First-principles data

compound  symmetry  system  expt.  theory  remark  result
Rb3As5O9  P31m  on the lattice of Cs3As5O9  -  PBEsol  doubtful  directionally averaged hole effective mass (harmonic mean) 1.954 mₑ
Rb2Sr2Cl3I3  Pmmm  -  -  LAK  -  directionally averaged hole effective mass (harmonic mean) 2.132 mₑ
tetragonal LiH2N  -  +2.25% shear strain between [001] and [110]  -  PBE+D3(BJ)  doubtful  directionally averaged hole effective mass (harmonic mean) 4.149 mₑ
GeSnS2Se2  -  sheet, +2.4% biaxial strain in its plane  -  PBE  -  directionally averaged hole effective mass (harmonic mean) 0.442 mₑ; strain energy 11.50 meV per atom; average in-plane stress σ2D (+ tensile, − compressive) 1.818 N/m
HfTiO4  I-4m2  +1.5% biaxial strain in the (110) plane  -  RPBE  doubtful  directionally averaged hole effective mass (harmonic mean) 3.096 mₑ
Cs2PbSnBr6  Fm-3m  +1.6% uniaxial strain along [001]  -  r2SCAN  -  directionally averaged hole effective mass (harmonic mean) 0.125 mₑ; strain energy 1.349 meV per atom; axial stress under uniaxial loading (tensile positive) 0.702 GPa
Ir2ClBr5  Amm2  -  -  PBE+D3(BJ)  -  directionally averaged hole effective mass (harmonic mean) 2.836 mₑ
InGa2Al2Sb5  Imm2  -  -  SCAN  -  directionally averaged hole effective mass (harmonic mean) 0.078 mₑ
monoclinic HfO2  P21/c  +2.4% biaxial strain in the (001) plane  -  PBEsol  doubtful  directionally averaged hole effective mass (harmonic mean) 2.507 mₑ; strain energy 16.71 meV per atom
BaTeF6  Fdd2  +2% uniaxial strain along [010], other dimensions held  -  r2SCAN  doubtful  directionally averaged hole effective mass (harmonic mean) 4.864 mₑ
SrSi6N8  Imm2  -4.5% uniaxial strain along [001], other dimensions held  -  PBEsol  doubtful  directionally averaged hole effective mass (harmonic mean) 1.322 mₑ
pyrochlore Sb2Mn2O7  -  -  -  PBEsol  not the ground state; doubtful  directionally averaged hole effective mass (harmonic mean) 6.888 mₑ
NaPSSe  R3m  -  -  revPBE+D3(BJ)  doubtful  directionally averaged hole effective mass (harmonic mean) 0.781 mₑ
clinopyroxene MgGeO3  -  at 3 GPa  -  PBEsol+D3(BJ)  -  directionally averaged hole effective mass (harmonic mean) 1.880 mₑ
Ba3GaPO7  P63mc  -  -  r2SCAN  doubtful  directionally averaged hole effective mass (harmonic mean) 1.903 mₑ
ZrSiO4  I-4m2  -  ZrSiO4 (I41/amd): shear modulus 109.3 GPa (single crystal, 295 K, Voigt-Reuss-Hill average of measured adiabatic elastic constants); ZrSiO4 (zircon, I41/amd): Young's modulus 230 GPa (298 K)  r²SCAN+rVV10  -  directionally averaged hole effective mass (harmonic mean) 4.401 mₑ; shear modulus (VRH average) 63.07 GPa; E_VRH 172.2 GPa; elastic stiffness c11 334.7 GPa; elastic stiffness c12 132.8 GPa
Sc2Se2Te  -  sheet, -1.5% biaxial strain in its plane  -  GLLB-SC  -  directionally averaged hole effective mass (harmonic mean) 0.341 mₑ
LaY5Al2O12  Cm  +1.12% shear strain between [001] and [010]  -  LDA  doubtful  directionally averaged hole effective mass (harmonic mean) 1.892 mₑ
Al2Ga6Te3Se3S2  Pm  at 3 GPa  -  GLLB-SC  -  directionally averaged hole effective mass (harmonic mean) 0.312 mₑ
YSc2InN4  I4/mmm  -  -  r²SCAN+rVV10  doubtful  directionally averaged hole effective mass (harmonic mean) 0.532 mₑ
NaBaCeSbO6  F-43m  -0.5% uniaxial strain along [111]  -  PBEsol  doubtful  directionally averaged hole effective mass (harmonic mean) 1.761 mₑ
Ge9Si  Imm2  -  -  r2SCAN  -  directionally averaged hole effective mass (harmonic mean) 0.075 mₑ
Cs4CdPb3Br12  Im-3m  +2.4% biaxial strain in the (001) plane, other dimensions held  -  r2SCAN  doubtful  directionally averaged hole effective mass (harmonic mean) 0.351 mₑ
LiAsCr4O8  Imm2  -  -  PBE  doubtful  directionally averaged hole effective mass (harmonic mean) 1.812 mₑ
Sc2InAlO6  R3  -  -  MS2  doubtful  directionally averaged hole effective mass (harmonic mean) 1.832 mₑ
NaBaTiBiO6  F-43m  at 12 GPa  -  PBE  doubtful  directionally averaged hole effective mass (harmonic mean) 1.287 mₑ
CdZnIn4O8  F-43m  +1.5% uniaxial strain along [001], other dimensions held  -  PBE  doubtful  directionally averaged hole effective mass (harmonic mean) 2.804 mₑ
TaNbO5  Pm  +3% uniaxial strain along [001], other dimensions held  -  PBE  doubtful  directionally averaged hole effective mass (harmonic mean) 2.208 mₑ
TaNb3N4  Pmm2  -  -  PBE  doubtful  directionally averaged hole effective mass (harmonic mean) 0.881 mₑ
stannite-type CuZn2GaS4  -  +2% uniaxial strain along [001], other dimensions held  -  PBEsol  -  directionally averaged hole effective mass (harmonic mean) 0.393 mₑ
Zn2Cd4SeTe5  Pmm2  -  -  PBEsol  -  directionally averaged hole effective mass (harmonic mean) 0.145 mₑ
In5GaP6  P-4m2  -  -  r2SCAN  -  directionally averaged hole effective mass (harmonic mean) 0.184 mₑ